PTeAsSe2, 2D sheet by DFT-HSE06 (remark: doubtful: the k-points may have missed a band edge, or a crossing of bands) => theoretical bandgap energy 0.43 eV
SnSe2, 2D sheet, in-plane εxx = εyy = +3% by DFT-PBEsol => ionization potential 6.25 eV
Y2PF3 in Cmmm, no. 65, under 4 GPa by DFT-PBEsol (remark: without LO-TO splitting) => highest phonon wavenumber at q = 0 (without LO–TO splitting) 556 1/cm
SnGe3Si2Sb8 in Pm by DFT-PBEsol => electronic DOS in a window of about ±0.4 eV centered on the Fermi energy 0.316 states/eV per atom
spinel CdSc2Se4 by DFT-PBEsol => atomic volume 25.0 Å³/atom
BeMgSe2 in R-3m, no. 166 by vdW-DF-cx (remark: doubtful: the cell isn't fully relaxed) => harmonic mean of the directional hole effective masses 0.427 m_0, G_VRH 75.30 GPa, modulus of elasticity (Hill average) 186.9 GPa, stiffness matrix element C11 232.8 GPa, stiffness matrix element C12 64.65 GPa
Ni2Ti2N3F3 in R3, +1% biaxial strain in the (0001) plane by DFT-PBE => largest local spin magnetic moment μ_spin 1.367 Bohr magnetons, energy relative to the unstrained structure 2.040 meV per atom, mean in-plane stress (negative in compression) 3.090 GPa
IrPt3 in P4/mmm, +2.4% shear strain between [100] and [001] by DFT-r2SCAN => electronic DOS in a window of about ±0.2 eV centered on the Fermi energy 1.585 states/eV per atom
VSnS2Se2 in P3m1, +1.6% biaxial strain in the (0001) plane, other dimensions held by DFT (LDA) => electronic DOS in a window of about ±0.2 eV centered on the Fermi energy 0.465 states/eV per atom, spin polarization near the Fermi level 77.71 %, largest local spin magnetic moment μ_spin 1.126 Bohr magnetons, energy relative to the unstrained structure 5.335 meV per atom, mean in-plane stress (negative in compression) 2.356 GPa
KAuS5 in Ibam, +3.6% shear strain between [010] and [001] by PET-OMat-S (machine-learned potential) => energy relative to the unstrained structure 0.330 meV per atom, shear stress τ 0.111 GPa
Ge2SiN4 in P2_1/m, no. 11, (010) in-plane biaxial strain of -0.8% by DFT-PBE => mean in-plane stress (negative in compression) -3.564 GPa
hexagonal NiMg2, under 5 GPa by DFT-PBE => atomic volume 16.1 Å³/atom [experimental value: NiMg2 (P6222) at ambient pressure: volume 17.17 Å³/atom (diffraction)]
CaCdMg2Se4 in Cm, no. 8 by PW91 => average electron effective mass 0.19 m_0
InNa3 in Fm-3m, no. 225, lattice parameters set to Na3Hg values by LDA+SOC => electronic DOS in a window of about ±0.2 eV centered on the Fermi energy 0.561 states/eV per atom, Fermi velocity averaged over the Fermi surface 6.303 10⁵ m/s
NiMoSi in F-43m, no. 216, lattice parameters set to TaNiSi values by DFT-PBE => net spin moment 0.55 μ_B/atom
SnGeS2 in Cm by MACE-MPA-0 (machine-learned potential) => G_VRH 14.27 GPa, modulus of elasticity (Hill average) 37.67 GPa, Poisson's ratio (Hill) 0.320, longitudinal sound velocity vl (polycrystalline) 3.434 km/s, transverse wave speed cT in a polycrystalline solid 1.768 km/s, Debye temperature ΘD from the average sound velocity 206.6 K
CdI2-type HfSe2 by PBE+D3(BJ) => G_VRH 27.06 GPa, modulus of elasticity (Hill average) 65.17 GPa, stiffness matrix element C11 120.1 GPa, stiffness matrix element C12 23.51 GPa, stiffness matrix element C13 8.90 GPa
SrZn2N2 in P-3m1 by DFT-HSE06 => theoretical bandgap energy 1.63 eV [experimental value: band gap 1.6 eV (powder)]
SnAuLu in P6_3mc, no. 186, under 1.5 GPa by DFT-PBEsol => atomic volume 21.7 Å³/atom [experimental value: SnAuLu (F-43m) at ambient pressure: volume 23.58 Å³/atom (diffraction)]
NiZr6Te2 in P-62m, no. 189, biaxially strained by -2.4% in the (10-10) plane, cell otherwise fixed by DFT (LDA) => mean nearest-neighbor separation 2.725 Å, minimum distance from Ni to its nearest neighbors 2.524 Å, longest Ni bond length in the first coordination shell 2.539 Å
CuPt-ordered GaInAs2, (0001) in-plane biaxial strain of -1% by DFT-r2SCAN (remark: doubtful: the gap is so narrow that the bands may be crossed or inverted) => theoretical bandgap energy 0.14 eV [experimental value: Ga0.5In0.5As (alloy, F-43m): band gap 0.72 eV (polycrystal, 300 K, direct, n = 5e16 to 2.5e18 cm-3, photoconductivity)]
Li3TmV4O12 in P1 by PBE+U => atomic volume 10.0 Å³/atom
SnAs in Fm-3m, no. 225, lattice parameters set to SnP values by PET-MAD-S 1.6 (machine-learned potential) => bulk modulus 111 GPa
Sn6LaCa in P4/mmm, no. 123, (110) in-plane biaxial strain of -1% by DFT-PBEsol => electronic DOS in a window of about ±0.2 eV centered on the Fermi energy 0.459 states/eV per atom, energy relative to the unstrained structure 1.966 meV per atom, mean in-plane stress (negative in compression) -1.217 GPa
GaAlSb2 in R3m, -0.75% uniaxial strain along [0001] by DFT (LDA) => atomic volume 28.0 Å³/atom
NbHfS4, 2D sheet, in-plane εxx = εyy = -1% by DFT-PBE => workfunction 5.40 eV
Al6As2PSb3 in Cm by DFT-PBEsol => theoretical Eg (direct) 0.400 eV
VTiHf2O8 in C2/m, no. 12, biaxially strained by -2.4% in the (001) plane, cell otherwise fixed by DFT-PBE => net spin moment 0.08 μ_B/atom
MgZn5O6 in R3, -1% biaxial strain in the (0001) plane by DFT-PBEsol => harmonic mean of the directional hole effective masses 0.575 m_0, energy relative to the unstrained structure 1.694 meV per atom, mean in-plane stress (negative in compression) -2.134 GPa
SnSiC2 in P3m1, no. 156, -3% axial strain along [0001] at fixed cross-section by PET-MAD-S 1.6+D3(BJ) (machine-learned potential) => energy relative to the unstrained structure 16.35 meV per atom, uniaxial stress (tension positive) -13.70 GPa
Al3CuRu4Nb2 in Amm2, no. 38, (010) in-plane biaxial strain of +0.8% by DFT (LDA) => electronic DOS in a window of about ±0.2 eV centered on the Fermi energy 0.511 states/eV per atom, energy relative to the unstrained structure 1.879 meV per atom, mean in-plane stress (negative in compression) 2.658 GPa
NaCl-type MoN by DFT-PBEsol => crystal density 9.222 g/cm³, mean nearest-neighbor separation 2.147 Å, lattice parameter a 4.294 Å, average Mo-site bond length (6 nearest neighbors) 2.147 Å [experimental value: MoN (B1, Fm-3m): a = 4.24 Å (film, after annealing at 6 GPa and 1200 C, minority phase, X-ray diffraction); MoN (hexagonal): density 9.2 g/cm³ (298 K)]